Calculated properties

Within r²SCAN+D3(BJ), CdBr2 (cadmium bromide) (space group P63mc) is found to have a volume per atom of 29.0 A^3/atom.
Within CAM-B3LYP, Hg6CdSeS6 (space group Imm2) is found to have a volume per atom of 26.6 A^3/atom.
Within r2SCAN meta-GGA, V7Ru (space group I4/mmm) is found to have a volume per atom of 13.2 A^3/atom.
low quartz (silica) was studied in r2SCAN meta-GGA, where its volume per atom equals 12.7 A^3/atom. In experiments on SiO2 (P3221), the volume is 13.03 Å³/atom (diffraction).